## frankdicksonite (barium difluoride)
DFT (PBEsol) results
remark: without LO-TO splitting
highest phonon wavenumber at q = 0 (without LO–TO splitting): 248 cm-1
measured: highest zone-centre phonon = 240.9 cm⁻¹ (fluorite, single crystal, 300 K, Raman spectroscopy)

## fluorite-type strontium dichloride, at 1.5 GPa
DFT (PBEsol) results
remark: without LO-TO splitting
highest phonon wavenumber at q = 0 (without LO–TO splitting): 192 cm-1

## trigonal Zr2TaC2N [P-3m1, #164]
PET-OMAD-S (machine-learned potential) results
remark: without LO-TO splitting
highest phonon wavenumber at q = 0 (without LO–TO splitting): 662 cm-1

## rock-salt lithium bromide
DFT (PBEsol) results
remark: without LO-TO splitting
highest phonon wavenumber at q = 0 (without LO–TO splitting): 181 cm-1
measured: LiBr (Fm-3m): highest zone-centre phonon = 171 cm⁻¹ (film, 295 K, far-infrared transmission minimum)

## B2AsSb [P-4m2], +3.6% biaxial strain in the (001) plane, other dimensions held
DFT (PBEsol) results
remark: without LO-TO splitting
highest phonon wavenumber at q = 0 (without LO–TO splitting): 619 cm-1

## cubic tantalum(IV) carbide, -0.8% biaxial strain in the (001) plane
MACE-MPA-0 (machine-learned potential) results
remark: without LO-TO splitting
highest phonon wavenumber at q = 0 (without LO–TO splitting): 478 cm-1

## rutile-type rhodium(IV) oxide
PET-OMAD-S (machine-learned potential) results
remark: without LO-TO splitting
highest phonon wavenumber at q = 0 (without LO–TO splitting): 730 cm-1

## MoCo2Al [P4/mmm]
SevenNet-0 (machine-learned potential) results
remark: without LO-TO splitting
highest phonon wavenumber at q = 0 (without LO–TO splitting): 325 cm-1

## trigonal Ga3P2N [P3m1, #156]
PET-OMAD-S (machine-learned potential) results
remark: without LO-TO splitting
highest phonon wavenumber at q = 0 (without LO–TO splitting): 557 cm-1

## antifluorite dipotassium selenide [Fm-3m, #225]
DFT (PBEsol) results
remark: without LO-TO splitting
highest phonon wavenumber at q = 0 (without LO–TO splitting): 125 cm-1

## cubic cobalt monoboride [Pm-3m, #221]
DFT (PBEsol) results
remark: without LO-TO splitting
highest phonon wavenumber at q = 0 (without LO–TO splitting): 366 cm-1

## alpha-titanium [P63/mmc, #194]
DFT (r2SCAN) results
remark: without LO-TO splitting
highest phonon wavenumber at q = 0 (without LO–TO splitting): 170 cm-1

## L12 ScAl3 [Pm-3m], at 15 GPa
DFT (PBEsol) results
remark: without LO-TO splitting
highest phonon wavenumber at q = 0 (without LO–TO splitting): 409 cm-1

## α-elemental tin [Fd-3m, #227], +1% biaxial strain in the (001) plane, other dimensions held
DFT (PBE) results
remark: without LO-TO splitting
highest phonon wavenumber at q = 0 (without LO–TO splitting): 178 cm-1
measured: Sn (diamond cubic (alpha-Sn), Fd-3m): highest zone-centre phonon = 198 cm⁻¹ (film, 300 K, Raman spectroscopy)

## AuCu3-type Pd3Lu
PET-OMAD-S (machine-learned potential) results
remark: without LO-TO splitting
highest phonon wavenumber at q = 0 (without LO–TO splitting): 169 cm-1

## O3-NaRhO2 [R-3m]
PET-OMAD-S (machine-learned potential) results
remark: without LO-TO splitting
highest phonon wavenumber at q = 0 (without LO–TO splitting): 512 cm-1

## tetragonal CaRh2P2 [I4/mmm, #139]
PET-OMAD-S (machine-learned potential) results
remark: without LO-TO splitting
highest phonon wavenumber at q = 0 (without LO–TO splitting): 439 cm-1

## hexagonal nickel monoantimonide
DFT (PBEsol) results
remark: without LO-TO splitting
highest phonon wavenumber at q = 0 (without LO–TO splitting): 266 cm-1

## NbAs [I41md], at 2.5 GPa
PET-OMAD-S (machine-learned potential) results
remark: without LO-TO splitting
highest phonon wavenumber at q = 0 (without LO–TO splitting): 280 cm-1
measured: NbAs (non-centrosymmetric body-centred tetragonal (NbAs type), I41md) at ambient pressure: highest zone-centre phonon = 268.2 cm⁻¹ (single crystal, 300 K, polarized micro-Raman)

## antiperovskite Sc3InB [Pm-3m]
DFT (PBE) results
remark: without LO-TO splitting
highest phonon wavenumber at q = 0 (without LO–TO splitting): 436 cm-1

## tetragonal TlInSe2 [I4/mcm]
DFT (LDA) results
remark: without LO-TO splitting
highest phonon wavenumber at q = 0 (without LO–TO splitting): 235 cm-1

## rhombohedral LiO3Br [R3m, #160]
MACE-MPA-0+D3(BJ) (machine-learned potential) results
remark: without LO-TO splitting
highest phonon wavenumber at q = 0 (without LO–TO splitting): 717 cm-1

## tetragonal NbMo2 [I4/mmm, #139]
DFT (PBEsol) results
remark: without LO-TO splitting
highest phonon wavenumber at q = 0 (without LO–TO splitting): 262 cm-1

## rhombohedral potassium metaniobate, at 6 GPa
DFT (PBEsol) results
remark: without LO-TO splitting
highest phonon wavenumber at q = 0 (without LO–TO splitting): 571 cm-1
measured: KNbO3 (R3m) at ambient pressure: highest zone-centre phonon = 600 cm⁻¹ (A1(TO) frequency)